At the mTASK level, the neutral carbon vacancy (next to 4 Si) in C₅Si₃Ti₂ [No. 44] (50-atom cell) shows a calculated widest gap near the Fermi level of 1.019 eV and a calculated gap between filled and empty levels of 0.000 eV.
At the r2SCAN level, niobium-site bismuth in B1 CNb (1 in 16) shows a density of states within about 0.4 eV of the Fermi level of 0.317 states/eV per atom.
At the HISS level, the (11-20) surface of SrCaNCl [R3m] (11.2 Å film) shows a calculated smallest direct gap of 2.138 eV.
At the r2SCAN level, a neutral Se-on-Sc antisite (next to 1 Au and 5 Se) in Sc4AuSe3 [P2/c] (32-atom cell, from the pure elements) shows a defect formation energy of 1.6 eV.
According to r2SCAN, Rh4CuNiAl6 [C2/m] has a density of 7.408 g/cm³, a mean distance to the nearest neighbour of 2.547 Å, a lattice constant a of 8.399 Å, a lattice constant b of 5.895 Å, a lattice constant c of 6.766 Å and a β of the conventional cell of 111.4 °.
According to N12, AsGaIn₅PSb₄ [No. 8] has an energy of formation of -0.1 eV per atom.
According to r2SCAN, In substituting for Al (next to 6 Ca and 3 Mg) in CaMgAl [P-62m] (1 in 9) has a density of states within about 0.4 eV of the Fermi level of 0.482 states/eV per atom.
At the r2SCAN level, the neutral oxygen vacancy (next to 1 Nb and 2 Ti) in HfNbO₈Ti₂ [No. 71] (36-atom cell) shows a mean outward shift of the defect site's first shell of neighbours of -0.095 Å and a largest shift of a host atom of 0.437 Å.
According to SevenNet-0 (machine-learned potential), the (010) surface of Ba5ZnIn2 [Pbam] (14.1 Å film) has a surface energy of 0.1 J/m².
According to r2SCAN, a neutral calcium-on-silver antisite defect (9-fold site) in Ag₃Ca₅ [No. 69] (32-atom cell, Ag-rich) has a defect formation energy of 2.6 eV.
According to LDA, a sheet of ZrVSnSe6 [Cm] (1 layer) has a work function of 5.7 eV.
At the rVV10 level, a neutral Mo-on-Te antisite (site 5 of 6) in WMo3Se2Te6 [Cm] (24-atom cell) shows a calculated widest gap near the Fermi level of 0.304 eV and a calculated gap between filled and empty levels of 0.000 eV.
At the RS-DDH level, the neutral barium vacancy (site 2 of 2) in Ba₂PbSe₄Sr [No. 10] (32-atom cell) (remark: doubtful: a hybrid seldom loses a moment, so this one has probably kept a false state from its start) shows a calculated widest gap near the Fermi level of 2.710 eV, a calculated gap between filled and empty levels of 0.000 eV, a net spin moment of the cell of 0.000 μB and a largest spin moment on one atom of 0.031 μB.
According to PBEsol, Bi₂Ga₂HfPt₄Zr₃ [No. 5] has an energy of formation of -0.9 eV per atom.
According to r2SCAN, strontium-site lanthanum (14-fold site) in As₃Sr₅ [No. 193] (1 in 30) has a lattice constant a of 8.991 Å, a lattice constant c of 7.324 Å, a mean distance from the doped site to its 14 nearest neighbours of 3.582 Å and a change in volume per atom of -0.057 %.
At the PET-OMAD-S (machine-learned potential) level, V7Mo2 [C2/m] shows a volume of 13 Å³ per atom.
At the PET-OMat-S (machine-learned potential) level, CaHgI₂ [No. 166] shows an elastic constant C44 of 0.62 GPa, a Poisson's ratio (Hill average) of 0.260, a longitudinal speed of sound in a polycrystal of 1.339 km/s, a transverse speed of sound in a polycrystal of 0.763 km/s and an elastic Debye temperature of 69.17 K.
According to r2SCAN, niobium-site palladium in A15 Nb₃Si (1 in 24) has a substitution energy of -0.6 eV.
At the r2SCAN+D3(BJ)-ATM level, the neutral platinum vacancy in Ag₅Pt [No. 123] (24-atom cell) shows a density of states within about 0.4 eV of the Fermi level of 0.321 states/eV per atom.
At the HSE06 level, the (110) surface plane of MoTa [No. 99] (9.0 Å film) shows a calculated band gap of 0.0 eV.
According to SevenNet-0+D3(BJ) (machine-learned potential), Sb substituting for Te in Na3TeF [R-3m] (1 in 7) has a substitution energy of 1.6 eV.
At the r2SCAN level, the (101̄0) surface plane of B₆MgSc₂ [No. 191] (18.6 Å film) shows a work function of 3.8 eV.
According to PBEsol, As₂Ga₆NPSb₂ [No. 6] has an energy of formation of -0.1 eV per atom.
According to WC, hafnium-site titanium (8-fold site) in Ge₃Hf₅ [No. 193] (10% Ti) has a density of states within about 0.4 eV of the Fermi level of 0.528 states/eV per atom.
At the HISS level, the (010) surface plane of CdPb₃SeTe₃ [No. 38] (17.6 Å film) shows a calculated band gap of 1.3 eV.
At the HSE06 level, As substituting for Si (5-fold site) in Ba2Al4Si3Ge [C222] (1 in 9) shows a density of states within about 0.4 eV of the Fermi level of 0.298 states/eV per atom.
According to PBEsol, Mg₄O₁₆S₃Te [No. 215] has a volume of 21 Å³ per atom.
At the HSE06 level, gamma-MnO2 [C2/m] (remark: not the ground state) shows a lattice constant a of 13.50 Å, a lattice constant b of 2.851 Å, a lattice constant c of 4.497 Å, a density of 5.009 g/cm³, a mean distance to the nearest neighbour of 1.873 Å and a β of the conventional cell of 92.86 °. In experiments on MnO2 (pyrolusite, P42/mnm), the density is 5.06 g/cm³ (from specific gravity).
According to rVV10, a sheet of Bi2Sb4S4Te5 [Cm] (2 layers) has a calculated band gap of 0.3 eV.
At the MACE-MPA-0 (machine-learned potential) level, hafnium-site calcium in GeHf₂ [No. 140] (1 in 16) shows a substitution energy of 1.8 eV.
At the HISS level, MnWO4 [P-1] shows a largest spin moment on one atom of 4.338 μB. Measurements on MnWO4 (P2/c) find an ordered moment of 4.6 μB (for Mn, at a low temperature, by neutron powder diffraction, on a polycrystal).
At the PBEsol level, the (101̄0) surface plane of AuInY [No. 189] (6.6 Å film) shows a surface energy of 1.4 J/m².